Computed values

Experimentally, HgIn2Se4 (I-4) has a band gap of 1.58 eV (experimental column of Table 2). Within HISS, defect chalcopyrite mercury indium selenide (geometry: r2SCAN-rVV10) is found to have a calculated smallest valence-to-conduction band separation at the same k-point of 1.76 eV.
sillenite bismuth silicon oxide (r2SCAN-optimized structure) was studied in G0W0 from r²SCAN, plus r²SCAN's shift by spin-orbit coupling, where its calculated smallest valence-to-conduction band separation at the same k-point equals 3.73 eV.
Experimentally, Ba0.6Sr0.4TiO3 (alloy, Pm-3m) has a smallest direct gap of 3.55 eV (film, optical transmission). Ba3Sr2Ti5O15 [C2/m] (r2SCAN-optimized structure) was studied in r²SCAN0, where its calculated smallest valence-to-conduction band separation at the same k-point equals 4.43 eV.
When La2Ti2O7 (P21) is measured, the band gap is 3.8 eV (monoclinic perovskite). La2Ti2O7 [P21] (on the r2SCAN structure) was studied in DD-RSH-CAM with spin-orbit coupling, where its calculated smallest valence-to-conduction band separation at the same k-point equals 5.60 eV.